Calculated properties

monoclinic ordered Na<sub>0.75</sub>Li<sub>0.25</sub>NbO<sub>3</sub> [C2], +1.5% biaxial strain in the (001) plane, other dimensions held by r²SCAN (remark: doubtful) => harmonic mean of the directional hole effective masses 2.908 m0
rhombohedral GaZnInO<sub>4</sub> [R3m], at 7.5 GPa by PBE+D3(BJ) => harmonic mean of the directional hole effective masses 1.111 m0
monoclinic ordered PbS<sub>0.25</sub>Se<sub>0.375</sub>Te<sub>0.375</sub> [Pm] by PBE => harmonic mean of the directional hole effective masses 0.544 m0
orthorhombic MgScYO<sub>4</sub> [Aem2], at 6 GPa by r²SCAN (remark: doubtful) => harmonic mean of the directional hole effective masses 2.666 m0
orthorhombic Pb<sub>2</sub>ScNbO<sub>6</sub> [Pmm2] by PBE (remark: doubtful) => harmonic mean of the directional hole effective masses 0.601 m0
SnPbHf2O6 [Amm2], +1% biaxial strain in the (010) plane by PBE => harmonic mean of the directional hole effective masses 0.619 m0
trigonal Ba<sub>2</sub>SrZr<sub>3</sub>O<sub>9</sub> [P-3m1] by PBE (remark: doubtful) => harmonic mean of the directional hole effective masses 1.250 m0
alpha-Ga<sub>2</sub>O<sub>3</sub> by PBE => harmonic mean of the directional hole effective masses 1.422 m0
tetragonal BaO<sub>2</sub> [I4/mmm], -1.5% uniaxial strain along [110] by PBEsol => harmonic mean of the directional hole effective masses 3.038 m0, strain energy 1.886 meV atom⁻¹, applied uniaxial stress (σ > 0 for tension) -2.324 GPa
monoclinic ZnAl<sub>2</sub>GeN<sub>4</sub> [Pm] by PBE => harmonic mean of the directional hole effective masses 0.717 m0
NbVMoO8 [Cm], +2% uniaxial strain along [001], other dimensions held by r²SCAN => harmonic mean of the directional hole effective masses 2.147 m0, strain energy 1.738 meV atom⁻¹, applied uniaxial stress (σ > 0 for tension) 2.393 GPa
half-Heusler TiCoSb [F-43m], at 4 GPa by LDA+U+SOC => harmonic mean of the directional hole effective masses 0.815 m0; vs observed: TiCoSb (half-Heusler C1b, F-43m) at ambient pressure: hole mass = 0.59 m_e (single crystal, light holes, ARPES)
tetragonal ordered NaTa<sub>0.5</sub>Nb<sub>0.5</sub>O<sub>3</sub> [P4/m] by PBE (remark: doubtful) => harmonic mean of the directional hole effective masses 1.762 m0
rhombohedral ScZnAlO<sub>4</sub> [R3m], -1.2% biaxial strain in the (0001) plane by PBEsol (remark: doubtful) => harmonic mean of the directional hole effective masses 1.841 m0
cubic MgSc<sub>2</sub>Se<sub>4</sub> [Fd-3m], on the lattice of MgSc2S4 by rVV10 => harmonic mean of the directional hole effective masses 0.363 m0
orthorhombic CrVO<sub>4</sub> [Cmcm], -1% uniaxial strain along [001] by PBE (remark: doubtful) => harmonic mean of the directional hole effective masses 1.882 m0
Ag4FCl3 [P4/mmm], -0.5% biaxial strain in the (110) plane by PBE+D3(BJ) => harmonic mean of the directional hole effective masses 0.664 m0
Cs2InScH6 [Fm-3m], on the lattice of Cs2InAlH6 by r²SCAN => harmonic mean of the directional hole effective masses 0.439 m0
chalcopyrite MgGeP<sub>2</sub> by PBE => harmonic mean of the directional hole effective masses 0.270 m0
orthorhombic H<sub>2</sub>Zn<sub>2</sub>SiO<sub>5</sub> [Imm2] by PBEsol => harmonic mean of the directional hole effective masses 2.572 m0
trigonal ScBi<sub>3</sub>O<sub>6</sub> [P-3m1] by PBE => harmonic mean of the directional hole effective masses 1.621 m0
tetragonal Sr<sub>2</sub>MgGe<sub>2</sub>O<sub>7</sub> [P-42<sub>1</sub>m], +0.5% uniaxial strain along [001] by PBE (remark: doubtful) => harmonic mean of the directional hole effective masses 5.662 m0
tetragonal ordered Hf<sub>0.25</sub>Zr<sub>0.75</sub>O<sub>2</sub> [P-4m2], +1.6% uniaxial strain along [110] by GLLB-SC (remark: doubtful) => harmonic mean of the directional hole effective masses 1.757 m0
trigonal Pb<sub>3</sub>S<sub>2</sub>Se [P-3m1] by PBE (remark: doubtful: the gap is so narrow that the bands may be inverted) => harmonic mean of the directional hole effective masses 0.097 m0
SnGeSiS6 [Cc] by PBE => harmonic mean of the directional hole effective masses 1.359 m0
rhombohedral AgAu<sub>3</sub>O<sub>2</sub> [R-3m], -0.75% biaxial strain in the (0001) plane by revPBE => harmonic mean of the directional hole effective masses 0.442 m0, strain energy 0.688 meV atom⁻¹, mean in-plane stress σ<sub>∥</sub> (positive = tensile) -0.738 GPa
InP, -0.75% uniaxial strain along [110] by LDA => harmonic mean of the directional hole effective masses 0.115 m0, strain energy 0.484 meV atom⁻¹, applied uniaxial stress (σ > 0 for tension) -0.713 GPa; vs observed: unstrained InP (sphalerite, F-43m): hole mass = 0.4 m_e
GeSi3O8 [C2] by PBEsol => harmonic mean of the directional hole effective masses 2.407 m0
orthorhombic W<sub>2</sub>MoO<sub>9</sub> [Cmmm] by r²SCAN (remark: doubtful) => harmonic mean of the directional hole effective masses 1.859 m0
MoO<sub>3</sub>, 2D sheet, +0.75% biaxial strain in its plane by PBEsol => harmonic mean of the directional hole effective masses 1.210 m0, strain energy 0.760 meV atom⁻¹, avg. in-plane σ<sub>2D</sub> (tension > 0) 1.260 N/m
orthorhombic LaNbO<sub>4</sub> [Cmmm] by SCAN => harmonic mean of the directional hole effective masses 1.306 m0
rhombohedral Li<sub>2</sub>TaAsO<sub>6</sub> [R-3] by PBE => harmonic mean of the directional hole effective masses 2.516 m0